First-principles data

According to DFT (r2SCAN), rhombohedral Sc4PdNi2Cu (space group R-3m) has an average volume per atom of 16.5 Å3/atom. At the TM level, cubic Cu3AuN (space group Pm-3m) shows an average volume per atom of 11.8 Å3/atom. According to DFT (PBEsol), CuZn2Ga (space group Pmm2) has an average volume per atom of 13.7 Å3/atom. According to MS1, monoclinic Ba4Au2AsP (space group P2/m) has an average volume per atom of 38.0 Å3/atom. According to hybrid DFT (HSE06), Pb2HgSTe2 (space group Imm2) has an average volume per atom of 30.1 Å3/atom. At the r2SCAN+D3(BJ)-ATM+SOC level, tetragonal HfVSn (space group I4/mmm) shows an average volume per atom of 18.9 Å3/atom. According to HISS+SOC, orthorhombic GaAlB2P4 (space group Amm2) has an average volume per atom of 15.5 Å3/atom. According to AM05, cubic CrSn4 (space group Im-3m) has an average volume per atom of 24.3 Å3/atom. According to DFT-LDA, Ru3Ni (space group Pmm2) has an average volume per atom of 12.5 Å3/atom. According to PET-OMAD-S (machine-learned potential), inverse spinel Mg2TiO4 (space group Imma) has an average volume per atom of 10.7 Å3/atom. According to DFT (PBEsol), trigonal GaInAsSb (space group P3m1) (-0.75% biaxial strain in the (11-20) plane) has an average volume per atom of 28.1 Å3/atom. At the DFT-LDA level, LaScGa2 (space group P4/mmm) (-0.5% uniaxial strain along [001]) shows an average volume per atom of 20.9 Å3/atom. At the rVV10 level, triclinic As2SO (space group P-1) shows an average volume per atom of 21.2 Å3/atom. According to PET-OMAD-S+D3(BJ) (machine-learned potential), TaTe2H (space group R3m) has an average volume per atom of 18.3 Å3/atom. According to Stillinger-Weber (force field), Zn2HgSTe2 (space group Imm2) has an average volume per atom of 27.0 Å3/atom. At the PET-OMAD-S (machine-learned potential) level, BiTeS (space group C2/m) shows an average volume per atom of 29.9 Å3/atom. According to TM, tetragonal Ca2SnGeAs4 (space group I-4) (remark: doubtful: it relaxed to a cell whose proportions differ from the given one's by over 8%) has an average volume per atom of 26.1 Å3/atom. At the DFT (PBEsol) level, Hf2AlSi2 (space group Immm) (+1.6% biaxial strain in the (010) plane) shows an average volume per atom of 16.7 Å3/atom. According to SevenNet-0 (machine-learned potential), orthorhombic ScIn2GaN4 (space group Pmm2) has an average volume per atom of 12.0 Å3/atom. According to MS1, rhombohedral CsRbSrSe2O8 (space group R3m) has an average volume per atom of 17.9 Å3/atom. According to DFT (r2SCAN), La3MoO6 (space group R-3) (remark: not the ground state) has an average volume per atom of 16.3 Å3/atom. According to DFT (r2SCAN), monoclinic Zn2As2O7 (space group C2/m) has an average volume per atom of 11.9 Å3/atom. Measurements on Zn2As2O7 (C2/c) find a volume of 12.13 Å³/atom (240 K, diffraction). At the hybrid DFT (HSE06) level, rhombohedral ZrAs (space group R3m) shows an average volume per atom of 20.2 Å3/atom. Experimentally, ZrAs (P63/mmc) has a volume of 20.16 Å³/atom (diffraction). At the PET-OMat-S (machine-learned potential) level, trigonal ordered In0.25Al0.75P (space group P3m1) shows an average volume per atom of 22.2 Å3/atom.